Calculations on Bi4Nb20O13 (bismuth niobium oxide) (P4/mmm) with r2SCAN, with independent particles yield an extinction coefficient k of the film at 193 nm of 2.28, a n (film, λ = 193 nm) of 1.58 and a thickness giving an optical density (OD) of 3 at a wavelength of 193 nm of 47 nm.
Calculations on a (20-1)-oriented Tl5SrTiNbSe8 surface (P21) with r2SCAN+rVV10 yield a specific surface energy of 0.30 J/m^2.
Calculations on AlBN2 (P2) with r2SCAN yield an εs of 8.6.
Calculations on NaAl4W3Re4O27 (Pmc21) (wavelength: 633, thickness: 10) with r2SCAN, for the best-conducting or the mean polarisation yield an Epl of the lowest plasmon mode (best-conducting or average polarization) of 1.84 eV.
With r2SCAN, we obtain for Sc3S4 (scandium sulfide) (Pm-3m) an enthalpy of formation of -2.10 eV atom⁻¹.
With r2SCAN, we obtain for Ba2LaHg2Zn intermetallic (P4/mmm) a density ρ of 7.39 g/cm^3, an E_hull (compound itself excluded from the hull) of 62 meV atom⁻¹, an atomisation energy per atom of 2.18 eV atom⁻¹ and a density of states at the Fermi level of 0.68 per eV per atom.
Calculations on InSnTaO6 (indium tin tantalum oxide) (P42nm) (temperature: 300) with r2SCAN yield a lattice contribution to the thermal conductivity at 300 K, maximized over direction (Boltzmann equation, r2SCAN functional) of 17.26 W/(m K), an isotopically pure average lattice thermal conductivity at 300 K (r2SCAN, BTE) of 16.83 W/(m K), a four-phonon contribution to the total scattering rate of heat-carrying phonons at 300 K (BTE, r2SCAN) of 4.3 %, a MFP below which phonons contribute 50% of κ_lat at 300 K (r²SCAN, BTE) of 64.0 nm, an aa component of the lattice thermal conductivity tensor at 300 K (BTE with r2SCAN force constants) of 16.42 W/(m K) and a κL along b at 300 K (r2SCAN, phonon BTE) of 16.42 W/(m K).
With r2SCAN, we obtain for ordered ZnGa1.25Al0.75O4 (R-3m) a density ρ of 5.61 g/cm^3, an E_hull (compound itself excluded from the hull) of 8 meV atom⁻¹ and an atomisation energy per atom of 5.04 eV atom⁻¹.
With r2SCAN, we obtain for Mg4Ni6Ge2AsO16 (C2/m) a shear modulus of elasticity of 88 GPa and a Young's modulus of 227 GPa.
With HSE06+D3, we obtain for RbZn2N2O2F7 (C2/m) a calculated lowest direct bandgap of 3.50 eV, a density ρ of 3.81 g/cm^3 and an E_hull (compound itself excluded from the hull) of 31 meV atom⁻¹.
Calculations on a (001)-oriented ZnSc4Ge3O4 surface (P-4m2) with PBEsol yield a specific surface energy of 1.16 J/m^2.
Calculations on Os2TiAl intermetallic (Fm-3m) with r2SCAN yield a bulk elastic modulus of 261 GPa.
With Boltzmann equation in r2SCAN+rVV10, we obtain for Ca3AlSb3 (calcium aluminum antimonide) (Pnma) a wave-like tunneling fraction of the lattice thermal conductivity at 300 K from the Boltzmann transport equation with r2SCAN of 8.48 %, a κph anisotropy ratio (max/min, 300 K, r2SCAN-BTE) of 2.38, a κ_lat along the lowest-conductivity axis (T = 300 K, BTE, r²SCAN) of 1.17 W/(m K), an average phonon linewidth-to-frequency ratio at 300 K from the Boltzmann transport equation with r2SCAN of 1.61 % and an average lattice thermal conductivity at 300 K from the Boltzmann transport equation with r2SCAN of 1.91 W/(m K).
With r2SCAN+U, we obtain for Sr(VO)2(PO4)2 (Fdd2) a shear modulus of elasticity of 67 GPa and a Young's modulus of 168 GPa.
With r2SCAN, we obtain for Zr4BeB7 (zirconium beryllium boride) (P6/mmm) a net spin moment of 0.00 μ_B/atom.
With HSE06, we obtain for SnSbSe (P3m1) (remark: without spin-orbit coupling) a calculated bandgap energy of 0.11 eV.
Calculations on ordered Tl2SiTe2.5Se0.5 (P21) with HSE06 yield a calculated lowest direct bandgap of 1.06 eV.
Calculations on ZnAl2SnSb4 (zinc aluminum tin antimonide) (I-42m) (temperature: 300) with r2SCAN yield a r2SCAN BTE lattice thermal conductivity along c at 300 K of 19.21 W/(m K).
With PBEsol+U, we obtain for RbMnZrF7 (Cmcm) an εs of 9.3.
In experiments on Bi2SnTe4 (R-3m), the formation enthalpy is -170.5 kJ/mol, or -0.2524 eV/atom (298 K, EMF). With r2SCAN+rVV10, we obtain for Bi2SnTe4 (bismuth tin telluride) (R-3m) an enthalpy of formation of -0.28 eV atom⁻¹.
With r2SCAN+U, we obtain for K3CuO2 (P41212) a bulk elastic modulus of 29 GPa.
With r2SCAN, we obtain for TaVSn2Sb2 (tantalum vanadium tin antimonide) (F222) a density ρ of 9.26 g/cm^3, an E_hull (compound itself excluded from the hull) of 92 meV atom⁻¹, an atomisation energy per atom of 4.07 eV atom⁻¹ and a density of states at the Fermi level of 0.38 per eV per atom.
With Meep, on r2SCAN, we obtain for Nb4SiSb2 (I4/mcm) (gap: HSE06) a mask ΔBF between two pitches of 6.7 nm and a dense L/S contrast of the mask of 93.9 %.
In experiments on Ba3Ga3N5 (C2/c), the volume is 17.38 Å³/atom (293 K, diffraction). With HSE06, we obtain for Ba3Ga3N5 (barium gallium nitride) (P-1) an atomic volume of 16.9 Å³ per atom.
With PBEsol, we obtain for KYO2 (R-3m) a net spin moment of 0.00 μ_B/atom.
Calculations on a (0001)-oriented Ti5Si3C surface (P63/mcm) with r2SCAN yield a WF of 3.22 eV.
Calculations on Ta6AlSn intermetallic (Pm-3) with PBEsol yield an atomic volume of 17.7 Å³ per atom.
With HSE06, we obtain for BeB2C2 (Pmmn) a calculated bandgap energy of 1.09 eV.
Calculations on the (110) surface of MnIn intermetallic (P4/mmm) with r2SCAN yield a WF of 4.39 eV.
With r2SCAN+rVV10, we obtain for Li2Sn2Te3 (lithium tin telluride) (R-3m) (remark: without LO-TO splitting) a maximum zone-center phonon frequency (no LO-TO splitting) of 293 cm-1.
With r2SCAN+rVV10, we obtain for SiB4As3 (P-43m) a density ρ of 4.59 g/cm^3, an E_hull (compound itself excluded from the hull) of 165 meV atom⁻¹, an atomisation energy per atom of 4.88 eV atom⁻¹ and a density of states at the Fermi level of 0.19 per eV per atom.
Calculations on Ba5Zr2Ti2NbN10 (P4) with r2SCAN+rVV10 yield a calculated bandgap energy of 0.00 eV.